Simulation summary

r²SCAN+rVV10 predicts that AlGaSb2 in P-4m2, No. 115 has a shear modulus μ of 33 GPa and a Young's modulus E of 84 GPa.

r²SCAN gives Hf2CS MAX phase an atomic volume of 14.8 A^3/atom.

r²SCAN gives a (110)-oriented surface of GaNi3Mn in C2/c, No. 15 a vacuum work function of 4.53 eV.

r²SCAN+D4 predicts that MoBr2Cl2 in P2/c, No. 13 has an atomic volume of 28.1 A^3/atom.

r²SCAN predicts that BeZnSe2 in I-42d, No. 122 has a crystallographic density Dx of 4.88 g/cc, a decomposition energy (negative if stable) of 10 meV atom⁻¹ and a cohesive energy Ec of 3.47 eV per atom.

r²SCAN+rVV10 predicts that a (102)-oriented surface of chalcopyrite InAuTe2 has a surface formation energy of 0.36 J m-2.

r²SCAN predicts that a (001)-oriented surface of TiBaN2 in P4/nmm, No. 129 has an ionization potential of 1.78 eV.

r²SCAN+DMFT at 600 K with J = 1.2 eV and a fixed double counting, paramagnetic gives In2Co21B6 in Fm-3m, No. 225 (j: 1.2, double counting: fixed, bands: r2scan, kelvin: 600) a paramagnetic DMFT band gap of 0.0 eV, a largest long-lived local moment along one axis in paramagnetic DMFT of 0.95 μB and a maximum DMFT instantaneous local moment √⟨m_z²⟩ of 1.73 μB.

r²SCAN predicts that Li2PbO3 in C2/c has an E_form of -1.58 eV per atom.

r²SCAN predicts that Heusler FeNi2Si in Fm-3m, No. 225 has a calculated bandgap energy of 0.00 eV.

r²SCAN with independent particles and HSE06's gap, at 589 nm predicts that Hf15SiO32 in P1, No. 1 (gap: HSE06, wavelength: 589, thickness: 500) has a refractive index at 589 nm (for photon energies below the direct gap) of 2.08 and an optical birefringence at λ = 589 nm (provided ħω is below the direct bandgap) of 0.065.

r²SCAN+rVV10 gives Nb6LiCl19 in Pmma, No. 51 a bulk modulus K of 24 GPa.

r²SCAN predicts that Ca2In in Pnma has an atomic volume of 32.1 A^3/atom. As measured, Ca2In (Pnma) has a volume of 32.53 Å³/atom (diffraction).

r²SCAN gives Ga2Co3CrV2 in Pn-3m, No. 224 an E_form of -0.25 eV per atom.

r²SCAN gives Sc2OsAu in Fm-3m a bulk modulus K of 148 GPa.

r²SCAN+rVV10 predicts that ZnMg3Te4 in P-43m, No. 215 has a bulk modulus K of 41 GPa.